Computed values

Experimentally, PdCu3 (Pm-3m) has a volume of 12.56 Å³/atom (diffraction).
Task: estimate the WC result for L12 PdCu3 (space group Pm-3m).
Answer: volume 12.3 Å³/atom

Task: estimate the optB88-vdW result for ordered Ge0.25Sn0.75 (space group P2/m) (remark: doubtful).
Answer: density of states within about 0.2 eV of the Fermi level 0.112 states/eV per atom

Task: estimate the GW (G0W0@PBEsol) result for ordered Si0.625Ge0.375 (space group P-43m).
Answer: computed band gap 0.88 eV

Task: estimate the PBE result for a 2D form of HfO2 (isotropic in-plane strain of +2.4%).
Answer: computed smallest direct gap 5.035 eV

Q: What does r2SCAN give for BaPbSr2Hf4O12 (space group I4/mmm) (biaxial ε∥ = -0.5%, (001) plane)?
A: The lattice constant a is 5.801 Å, the lattice constant c is 16.54 Å, the density is 8.507 g/cm³, the mean distance to the nearest neighbour is 2.219 Å, the shortest distance from O to its first shell of neighbours is 2.048 Å and the longest distance from O to its first shell of neighbours is 2.086 Å.

In experiments on PtS (P42/mmc), the optical gap is 0.8 eV (tetragonal, B17, polycrystal).
Q: What does GW (G0W0@PBE) give for PtS (space group P42/mmc)?
A: The computed smallest direct gap is 1.162 eV.

Q: What does PBEsol give for ZrTiWSi6 (space group P2) (biaxial ε∥ = -0.75%, (001) plane)?
A: The volume is 14.2 Å³/atom.

In experiments on unstrained AgCl (Fm-3m), the volume is 21.33 Å³/atom (diffraction).
Task: estimate the PBE result for rock-salt AgCl (space group Fm-3m) (+1.6% biaxial strain in the (111) plane).
Answer: volume 22.3 Å³/atom

Task: estimate the HSE03 result for ScAl3C3 (space group P63/mmc) (uniaxial [0001] strain of +1%).
Answer: computed band gap 0.63 eV

Q: What does PBE give for Cs2ZnBr4 (space group Pnma) (uniaxial [010] strain of +1%)?
A: The computed smallest direct gap is 3.827 eV.

Task: estimate the GFN1-xTB (tight binding) result for ordered Ge0.3125Si0.6875 (space group Pm) (biaxial ε∥ = +1%, (001) plane).
Answer: hole mass (harmonic mean over directions) 0.243 m_e, energy relative to the unstrained cell 2.347 meV/atom and mean in-plane stress, positive in tension 1.627 GPa

Q: What does LDA give for ScGaO3 (space group R32) (remark: doubtful)?
A: The hole mass (harmonic mean over directions) is 1.363 m_e.

Task: estimate the r2SCAN result for Y2Sc5N7 (space group R-3m) (-2.25% biaxial strain in the (0001) plane).
Answer: energy relative to the unstrained cell 19.18 meV/atom and mean in-plane stress, positive in tension -11.10 GPa

Task: estimate the MACE-MPA-0 (machine-learned potential) result for La11Ni4In9 (space group Cmmm) (under +1.12% shear between [001] and [010]).
Answer: energy relative to the unstrained cell 0.318 meV/atom and shear stress 0.333 GPa

Q: What does PET-MAD-S 1.6 (machine-learned potential) give for Ga3NPSb (space group P3m1)?
A: The lowest optical phonon at the zone centre (negative if imaginary) is 53.80 cm⁻¹.

Q: What does PBEsol give for Na2CuLaCl6 (space group Fm-3m) (under 2 GPa)?
A: The volume is 26.1 Å³/atom.

Q: What does vdW-DF give for Na2NbSbO6 (space group R-3) (R-3 order with 100% unlike pairs)?
A: The computed band gap is 2.56 eV.

Q: What does PBEsol give for SrHfZn2 (space group P4/mmm) (uniaxial [001] strain of -1%)?
A: The volume is 21.2 Å³/atom.

Task: estimate the LDA result for CuNiSb2 (space group P-3m1).
Answer: density of states within about 0.2 eV of the Fermi level 0.398 states/eV per atom and mean Fermi velocity 7.024 10⁵ m/s

Task: estimate the PBEsol result for KNbO3 (space group Pm-3m).
Answer: computed band gap 1.51 eV

Task: estimate the r2SCAN result for ZnSnO2 (space group P4mm).
Answer: hole mass (harmonic mean over directions) 1.246 m_e

Measurements on ScNi2Si2 (I4/mmm) find a = 3.806, c = 9.579 Å (tetragonal).
Task: estimate the PBE result for ScNi2Si2 (space group I4/mmm).
Answer: density 5.178 g/cm³, mean distance to the nearest neighbour 2.409 Å, lattice constant a 3.820 Å, lattice constant c 9.602 Å and mean distance from the Sc site to its 16 nearest neighbours 3.004 Å

Q: What does r2SCAN give for SiZr3O8 (space group Pmmm)?
A: The density is 5.801 g/cm³, the mean distance to the nearest neighbour is 2.047 Å, the lattice constant a is 3.647 Å, the lattice constant b is 4.967 Å, the lattice constant c is 6.791 Å and the mean distance from the Si site to its 8 nearest neighbours is 2.036 Å.

Q: What does rev-vdW-DF2 give for GeBi2Sb2I2 (space group R-3m) (biaxial ε∥ = -2.4%, (0001) plane)?
A: The volume is 32.6 Å³/atom.

Q: What does SevenNet-0 (machine-learned potential) give for KBiHf2O6 (space group Pmm2) (-1.5% uniaxial strain along [010])?
A: The volume is 14.3 Å³/atom.

Task: estimate the PBE result for NbCo2Ni (space group P4/mmm).
Answer: density 8.855 g/cm³, mean distance to the nearest neighbour 2.507 Å, lattice constant a 2.671 Å and mean distance from the Ni site to its 8 nearest neighbours 2.452 Å

Q: What does r2SCAN give for InGaTeSe (space group P2/m) (under 3 GPa)?
A: The longest distance from Se to its first shell of neighbours is 2.978 Å and the change in volume is -5.846 %.

Task: estimate the MACE-MPA-0 (machine-learned potential) result for Al2TaNbO8 (space group Pnc2) (biaxial ε∥ = +1.5%, (100) plane).
Answer: volume 10.6 Å³/atom

Task: estimate the MACE-MPA-0 (machine-learned potential) result for NbAl5 (space group R-3c).
Answer: formation energy -0.27 eV/atom

Q: What does CHGNet 0.3.0 (machine-learned potential) give for VOF (space group P21/c) (+1% uniaxial strain along [001], other dimensions held)?
A: The energy relative to the unstrained cell is 0.757 meV/atom and the uniaxial stress, positive in tension is 2.150 GPa.

Q: What does SCAN give for HfZr2TiO8 (space group Pmm2) (under 3 GPa)?
A: The computed smallest direct gap is 2.172 eV.

In experiments on BaGeO3 (hexagonal) at ambient pressure, the density is 4.73 g/cm³.
Q: What does r2SCAN give for cubic perovskite BaGeO3 (under 2 GPa)?
A: The lattice constant a is 3.905 Å, the density is 7.196 g/cm³, the mean distance to the nearest neighbour is 2.114 Å, the shortest distance from Ge to its first shell of neighbours is 1.952 Å, the longest distance from Ge to its first shell of neighbours is 1.952 Å and the change in volume is -1.218 %.